| Crystal | Space group | System | measured | Theory | Result |
|---|---|---|---|---|---|
| TiSe2 | P-3m1 | in the SnSe2 lattice | - | LDA | lowest optical phonon at the zone centre (negative if imaginary) -43.44 cm⁻¹ |
| LiBaAs | P-6m2 | - | - | PBEsol | lowest optical phonon at the zone centre (negative if imaginary) 78.25 cm⁻¹ |
| BaMg4 | I4/mmm | - | - | PET-OMat-S (machine-learned potential) | lowest optical phonon at the zone centre (negative if imaginary) 86.26 cm⁻¹ |
| PbMo5Ge6 | P3m1 | - | - | MACE-MPA-0 (machine-learned potential) | lowest optical phonon at the zone centre (negative if imaginary) 14.65 cm⁻¹ |
| orthorhombic PtSi | Pnma | - | - | PET-OMat-S (machine-learned potential) | lowest optical phonon at the zone centre (negative if imaginary) -36.48 cm⁻¹ |
| H2ZrMoO6 | R-3 | - | - | PET-OMAD-S (machine-learned potential) | lowest optical phonon at the zone centre (negative if imaginary) -1424 cm⁻¹ |
| MgSnN2 | R3m | at 5 GPa | - | PET-OMAD-S (machine-learned potential) | lowest optical phonon at the zone centre (negative if imaginary) 119.4 cm⁻¹ |
| CuPt-ordered In0.5Ga0.5Sb | - | under biaxial strain of +1.5% in the (0001) plane | - | PBEsol | lowest optical phonon at the zone centre (negative if imaginary) 35.57 cm⁻¹ |
| RbO3Cl | R3m | +1.6% uniaxial deformation along [1-100] | unstrained RbO3Cl (R3m): refractive index = 1.572 (powder, at 589 nm, in the basal plane, grain immersion in white light) | PBE | lowest optical phonon at the zone centre (negative if imaginary) 67.91 cm⁻¹; mean electronic relative permittivity 2.303; long-wavelength refractive index (mean over directions) 1.518 |
| KSbO2 | R-3m | - | - | RPBE | lowest optical phonon at the zone centre (negative if imaginary) -119.4 cm⁻¹ |
| GePb2 | I-4m2 | - | - | LDA | lowest optical phonon at the zone centre (negative if imaginary) 21.62 cm⁻¹ |
| Al3P2As | P3m1 | - | - | PET-OMat-S (machine-learned potential) | lowest optical phonon at the zone centre (negative if imaginary) 75.32 cm⁻¹ |
| Al3As2P | P3m1 | - | - | PET-MAD-S 1.6 (machine-learned potential) | lowest optical phonon at the zone centre (negative if imaginary) 68.93 cm⁻¹ |
| InSe | - | two-dimensional crystal | - | PBE | lowest optical phonon at the zone centre (negative if imaginary) 34.38 cm⁻¹ |
| AlInAsSb | Pmm2 | on the lattice of AlInPSb | - | PBEsol | lowest optical phonon at the zone centre (negative if imaginary) 44.78 cm⁻¹ |
| Sc2AlN3 | I4/mmm | +3% uniaxial strain along [110] | - | optB86b-vdW | lowest optical phonon at the zone centre (negative if imaginary) -160.8 cm⁻¹ |
| GeSe | - | two-dimensional crystal, under an in-plane biaxial strain of +0.75% | - | LDA | lowest optical phonon at the zone centre (negative if imaginary) 23.99 cm⁻¹ |
| Hg2SeTe | P-4m2 | - | - | PBE | lowest optical phonon at the zone centre (negative if imaginary) 18.31 cm⁻¹ |
| PbSnSTe | P4/mmm | - | - | PBE | lowest optical phonon at the zone centre (negative if imaginary) -128.1 cm⁻¹ |
| RuSi2 | Fm-3m | - | - | optB88-vdW | lowest optical phonon at the zone centre (negative if imaginary) 226.1 cm⁻¹ |
| O3-NaRhO2 | - | under biaxial strain of +0.75% in the (0001) plane | - | PBEsol | lowest optical phonon at the zone centre (negative if imaginary) 172.5 cm⁻¹; mean electronic relative permittivity 6.877; long-wavelength refractive index (mean over directions) 2.622 |
| CdZnF4 | Cmmm | -1% uniaxial strain along [100] | - | PBEsol | lowest optical phonon at the zone centre (negative if imaginary) 22.14 cm⁻¹; mean electronic relative permittivity 2.618; long-wavelength refractive index (mean over directions) 1.618 |
| AlB2 | P6/mmm | - | - | PBE | lowest optical phonon at the zone centre (negative if imaginary) 287.5 cm⁻¹ |
| Bi2InGaO6 | P-6m2 | - | - | MACE-MPA-0 (machine-learned potential) | lowest optical phonon at the zone centre (negative if imaginary) 47.62 cm⁻¹ |